SevenNet-l3i5 (machine-learned potential) gives CaCuSnO4 (I4mm) a formation energy of -1.5 eV/atom.
PBE+D3(BJ) predicts that CuScAsCl (R3m) (on the lattice of CuAlAsCl) has a calculated band gap of 0.0 eV.
DFT (PBEsol) gives AuPt<sub>2</sub> (P-3m1) a calculated band gap of 0.0 eV.
DFT (PBEsol) predicts that NiPtCoFe (Pmmm) (biaxial ε<sub>∥</sub> = +1.2%, (010) plane) has a density of states within about 0.2 eV of the Fermi level of 0.736 states/eV per atom, a mean Fermi velocity of 3.613 10⁵ m/s, a spin polarisation near the Fermi level of -41.57 %, a largest spin moment on one atom of 2.856 μB, an energy relative to the unstrained cell of 2.882 meV/atom and a mean in-plane stress, positive in tension of 3.154 GPa.
DFT (PBE) gives CdSb (Pbca) a lattice constant a of 6.601 Å, a lattice constant b of 8.415 Å, a lattice constant c of 8.720 Å, a density of 6.422 g/cm³, a mean distance to the nearest neighbour of 2.854 Å and a shortest distance from Sb to its first shell of neighbours of 2.853 Å. When it is measured, a = 6.471, b = 8.253, c = 8.526 Å (quoted from Almin, on the paper's own axes) and the density is 6.92 g/cm³ (orthorhombic).
MS2 gives HfSiCSn (P3m1) a density of states within about 0.2 eV of the Fermi level of 0.564 states/eV per atom and a mean Fermi velocity of 2.863 10⁵ m/s.
DFT (r2SCAN) gives Cd4CuGaO6 (P2/m) a volume of 12 Å³/atom.
PBE+D3 predicts that cubic CeO<sub>2</sub> has a calculated smallest direct gap of 1.986 eV. In experiments on it, the smallest direct gap is 3.27 eV (cubic fluorite, powder, UV-vis absorption).
rVV10 gives VHf<sub>3</sub>S<sub>8</sub> (P-3m1) (biaxial ε<sub>∥</sub> = +2%, (0001) plane) a largest spin moment on one atom of 1.196 μB, an energy relative to the unstrained cell of 7.603 meV/atom and a mean in-plane stress, positive in tension of 2.752 GPa.
DFT (PBEsol) gives Mo<sub>2</sub>W (P-3m1) (under uniaxial strain of +3% in the [0001] direction, other dimensions fixed) a density of states within about 0.2 eV of the Fermi level of 0.570 states/eV per atom, a mean Fermi velocity of 7.343 10⁵ m/s, an energy relative to the unstrained cell of 17.89 meV/atom and a uniaxial stress, positive in tension of 11.91 GPa.
DFT (r2SCAN) predicts that CrMo<sub>2</sub>N<sub>3</sub> (Cmc2<sub>1</sub>) (biaxial ε<sub>∥</sub> = +1.2%, (001) plane) has a volume of 10 Å³/atom.
MACE-MPA-0+D3(BJ) (machine-learned potential) gives Hf<sub>3</sub>SnO<sub>8</sub> (P3m1) (biaxial ε<sub>∥</sub> = -1%, (10-10) plane) a volume of 29 Å³/atom.